First-principles data

We ran G0W0+BSE on Na3TaF8 in C2/c, #15 (ε_biax = +2% in the (100) plane) and found that its Eb (lowest direct exciton) is 3.456 eV, its lowest dipole-allowed exciton energy is 6.957 eV and its n at 589 nm including e–h interaction is 1.464. We ran HSE06+BSE on SrBr2 in R-3m, #166 and found that its Eb (lowest direct exciton) is 0.622 eV, its lowest dipole-allowed exciton energy is 4.853 eV and its n at 589 nm including e–h interaction is 1.853. We ran G0W0+BSE on NaLiCrO4 in I-4, #82 and found that its Eb (lowest direct exciton) is 3.645 eV, its lowest dipole-allowed exciton energy is 3.729 eV and its n at 589 nm including e–h interaction is 1.642. We ran G0W0+BSE on CSe2 in Pa-3, #205 (P = 0.5 GPa) and found that its Eb (lowest direct exciton) is 1.514 eV, its lowest dipole-allowed exciton energy is 2.875 eV and its n at 589 nm including e–h interaction is 2.162. When VS2H in R3m (+2% uniaxial strain along [1-100]) is calculated with G0W0+BSE, the Eb (lowest direct exciton) is 0.188 eV and the n at 589 nm including e–h interaction is 3.965. We ran HSE06+BSE on CH4N2O in Pnma (at 6 GPa) and found that its Eb (lowest direct exciton) is 1.530 eV, its lowest dipole-allowed exciton energy is 5.748 eV and its n at 589 nm including e–h interaction is 1.795. We ran HSE06+BSE on gamma-TeO2 (uniaxially strained by +2% along [001], zero transverse strain) (remark: doubtful: a control may not isolate what it is meant to, or may not be quite as described) and found that its Eb (lowest direct exciton) is 0.529 eV, its lowest dipole-allowed exciton energy is 4.056 eV and its lowest photon energy hν with α ≥ 10 μm⁻¹ is 3.878 eV. We ran HSE06+BSE on COS in R3m, #160 (P = 8 GPa) and found that its Eb (lowest direct exciton) is 1.880 eV, its lowest dipole-allowed exciton energy is 3.521 eV and its n at 589 nm including e–h interaction is 2.116. In experiments on COS (R3m), the refractive index is 1.574 (film, at 670 nm, 50 K, two-angle laser interferometry).